Simulation summary

| crystal | symmetry | system | experiment | method | remark | result |
|---|---|---|---|---|---|---|
| Ag3AuIn | Pnma | - | - | DFT (r2SCAN) | - | modulus of elasticity in shear 21 GPa; Young's modulus E 59 GPa |
| AgCuAl2S4 | I-42m | neutral vacant copper site (Va_{Cu}) | - | DFT (r2SCAN) | - | change in net magnetic moment per vacancy 0.00 Bohr magnetons |
| Au2Ga2Sn | P63/mmc | (0001) surface | - | DFT (r2SCAN) | - | work function Φ 4.22 eV |
| GeS2 | P42/nmc | - | GeS2 (phase not stated): band gap = 3.4 eV | hybrid DFT (HSE06) | - | theoretical direct gap Eg^dir 2.44 eV; theoretical band gap with SOC 2.26 eV |
| C5H8O4 | P21/c | - | - | hybrid DFT (HSE06) | - | theoretical bandgap 4.83 eV |
| Zr3ZnO | Cmcm | (0 0 1)-oriented surface, sites: 1 | - | RPA, on RPBE's structures | - | H adsorption energy (RPA) -1.37 eV |
| Hf3BN2 | Immm | neutral N vacancy | - | DFT (r2SCAN) | - | change in net magnetic moment per vacancy 0.00 Bohr magnetons |
| ordered Mg0.125Cd0.875BeGe2P4 | I-4 | - | - | r2SCANh | - | theoretical band gap with SOC 1.77 eV; mass density 3.99 g cm⁻³; energy relative to the most stable decomposition products 46 meV/atom |
| Nb2AlC MAX phase | P63/mmc | (10-10)-oriented surface | - | DFT (r2SCAN) | on (10−10), next to Nb | DFT-r2SCAN reaction barrier for H2O dissociation from the adsorbed molecular precursor 0.40 eV; DFT-r2SCAN transition-state energy for bond cleavage in H2O -0.356 eV |
| AgCuCdSnSe4 | I-4 | - | - | hybrid DFT (HSE06) | - | theoretical bandgap 0.80 eV |
| CsBF4 | Pnma | - | - | r2SCAN+rVV10, harmonic | - | lowest zone-centre optical mode frequency calculated with r2SCAN (negative if imaginary) 27 cm⁻¹; highest zone-centre mode frequency from r²SCAN, neglecting LO–TO splitting 1147 cm⁻¹; min. cell-doubling phonon freq. (r2SCAN, imaginary as negative) 23 cm⁻¹; largest-magnitude imaginary frequency in the r2SCAN phonon spectrum (shown as negative, 0 if none) 0 cm⁻¹; maximum phonon wavenumber at the r2SCAN level 1155 cm⁻¹; r²SCAN mean phonon frequency 387 cm⁻¹ |
| ScIrAl | Pnma | - | - | DFT (r2SCAN) | - | E_form -1.04 eV per atom |
| Sm4Cu5P7 | I-42m | - | - | DFT (r2SCAN) | - | volume 17.5 Å³ per atom |
| ordered Ge0.125Si0.875O2 | Immm | - | - | an optimally tuned hybrid (PBE-based) | - | tuned fraction of short-range exact exchange 32.1 %; spread Ω of the Wannier function used in the optimal tuning 0.75 Å² |
| GdTe3 | Cmcm | - | formation enthalpy = -385.9 kJ/mol (298 K, EMF of concentration cells against a GdTe electrode) | optB88-vdW | - | E_form -0.98 eV per atom |
| Ti4NbC4 | I4/m | - | - | DFT (r2SCAN) | - | E_form -0.88 eV per atom |
| Bi7CoSb24Se48 | P1 | - | - | r2SCAN+rVV10 | - | E_form -0.28 eV per atom |
| Ta2Nb5Mo4 | C2/m | - | - | DFT (r2SCAN) | - | mass density 10.74 g cm⁻³; energy relative to the most stable decomposition products 0 meV/atom; cohesive energy per atom 6.55 eV per atom; density of states at the Fermi level 0.79 per eV per atom |
| Mg3WN4 | Pmn21 | - | - | r2SCAN+rVV10 | - | mass density 5.09 g cm⁻³; energy relative to the most stable decomposition products -130 meV/atom; cohesive energy per atom 5.23 eV per atom |
| Ra3CaO4 | C2/m | - | - | DFT (r2SCAN) | - | bulk modulus B0 66 GPa |
| chalcopyrite MgSnAs2 | - | (1 1 0)-oriented surface, atoms: as cut | - | r2SCAN+rVV10 | - | E_vac − E_VBM (semilocal DFT) 4.95 eV; semilocal EA 3.94 eV |
| NiGeO3 | R-3 | - | - | r2SCAN+U+rVV10 | - | E_form -1.67 eV per atom |
| La3Ni3Al | Cmcm | - | - | DFT (r2SCAN) | - | modulus of elasticity in shear 7 GPa; Young's modulus E 22 GPa |
| Ag8Hg16In7IrSe32 | P1 | - | - | r2SCAN+rVV10 | - | E_form -0.30 eV per atom |